Calculated properties

formula & space group & functional & calculated E$_{gap}$ [eV] & experiment \\
\hline
Np2 O6 Sr1 & C2/c & r2SCAN meta-GGA & 0.67 & - \\
NaNi2AlO6 & C2/m & HSE06 hybrid DFT & 2.71 & - \\
K1 Na1 S1 & P4/nmm & HSE06 hybrid DFT & 3.52 & - \\
PbTaO4 & I-42d & r2SCAN+rVV10 & 0.76 & - \\
thortveitite-type Mn$_2$As$_2$O$_7$ & - & r2SCAN meta-GGA & 1.72 & - \\
Na3W4O13 & I4/mmm & r2SCAN+U & 0.00 & - \\
S2 Ti1 & P2$_1$/m & DFT (PBE) & 0.27 & S2 Ti1 (1T, P-3m1): band gap = 0.17 eV \\
K2MgH4 & I4/mmm & an optimally tuned hybrid & 6.14 & - \\
Li2FeO3 & R-3c & r2SCAN meta-GGA & 0.00 & - \\
C4 O2 S4 & P2$_1$/c & r2SCAN+D4 & 2.70 & - \\
Br1 Cl1 Yb1 & Pnma & HSE06 hybrid DFT & 3.31 & - \\
tetragonal SrHfO$_3$ & - & GW (G₀W₀@r2SCAN) & 6.37 & SrHfO3 (cubic perovskite, Pm-3m): band gap = 6.1 eV \\
Ga1 Li1 O4 Tl4 & I$\bar{4}$ & r2SCAN meta-GGA & 1.82 & - \\
Ga1 Se1 & C2/m & HSE06+D3 & 2.38 & Ga1 Se1 (layered): band gap = 2.05 eV \\
Eu1 O4 Ta1 & I4$_1$/amd & r2SCAN meta-GGA & 0.61 & - \\
Sb3 V2 Zn1 Zr3 & P6$_3$/mcm & DFT (PBE) & 0.00 & - \\
Au1 Bi1 I4 & P2/m & DFT (PBE) & 0.72 & - \\
Ba1 O6 Pa2 & P4/mmm & r2SCAN meta-GGA & 3.37 & - \\
defect chalcopyrite CdGa$_2$S$_4$ & I$\bar{4}$ & DD-RSH-CAM with spin-orbit coupling & 3.99 & band gap = 3.44 eV \\
Cd1 N3 O6 Rb1 & R3 & HSE06 hybrid DFT & 4.19 & - \\
Au1 Lu1 Sn1 & F$\bar{4}$3m & HSE06 hybrid DFT & 0.13 & - \\
Al1 Cu2 Ga1 Te4 & I$\bar{4}$2m & r2SCAN+rVV10 & 0.52 & Al1 Cu2 Ga1 Te4 (alloy, I-42d): band gap = 1.65 eV (film, optical absorption) \\
Be1 C1 N2 & R3m & TASK & 4.09 & - \\
Al2 Mg1 & I4$_1$/amd & r2SCAN meta-GGA & 0.00 & - \\
Al1 C1 N1 Si1 & P3m1 & r2SCANh & 4.50 & - \\
La2IrSi & Amm2 & r2SCAN meta-GGA & 0.00 & - \\
Ba2 Ga1 Te5 Y1 & P$\bar{1}$ & HSE06 hybrid DFT & 1.67 & Ba2 Ga1 Te5 Y1 (Cmc21): band gap = 1.08 eV (powder, diffuse reflectance) \\
Fe1 H1 O2 & Pca2$_1$ & r2SCAN+U & 2.34 & - \\
La1 Ru3 Si2 & P6/mmm & r2SCAN meta-GGA & 0.00 & La1 Ru3 Si2 (phase not stated): band gap = 0 eV (a metal, no gap) \\
Hf1 Lu1 O6 Ta1 & Cc & HSE06 hybrid DFT & 5.56 & - \\
Mn2VF6 & C2/m & r2SCAN+U & 1.72 & - \\
In1 Sc1 Se4 Tl2 & P2/m & r2SCAN+rVV10 & 0.00 & - \\